DFT results

Cs2NaFeCl6 double perovskite in Fm-3m (+2.25% shear strain between [001] and [110]) was studied in PBEsol+U, where its largest atomic spin magnetic moment equals 4.148 μB. In the lab, unstrained Cs2NaFeCl6 (Fm-3m) shows an ordered moment of 3.4 μB (for Fe, 1.5 K, neutron powder diffraction).
Within PBEsol+U, FeCuC5N6O in I4mm (-2.4% biaxial strain in the (001) plane) is found to have a largest atomic spin magnetic moment of 0.719 μB.
Ti3WAu2 in P4/mmm, no. 123 was studied in PBEsol (remark: doubtful), where its largest atomic spin magnetic moment equals 0.627 μB.
Within PBEsol+SOC, Cu4Fe2SiGeS8 in Pm, no. 6 is found to have a largest atomic spin magnetic moment of 3.203 μB and a maximum magnitude of the site-projected orbital moment of 0.108 μB.
Within PBEsol, MnTa2O6 in C2/m, no. 12 (keeping the MnV2O6 lattice) is found to have a largest atomic spin magnetic moment of 4.017 μB.
MnAlF5 in Immm, no. 71 ((100) biaxial strain, ε∥ = +2.4%, ε⊥ = 0) was studied in DD-r2SCANH, where its largest atomic spin magnetic moment equals 4.523 μB. In experiments on unstrained MnAlF5 (phase not stated), the ordered moment is 4.05 μB (for Mn, 1.2 K).
Within PBEsol, NaVI3 in P63/mmc, no. 194 (remark: not the ground state) is found to have a largest atomic spin magnetic moment of 2.678 μB.
Within PBEsol+U, Ba2SrMn2O8 in R-3m, no. 166 is found to have a largest atomic spin magnetic moment of 1.843 μB.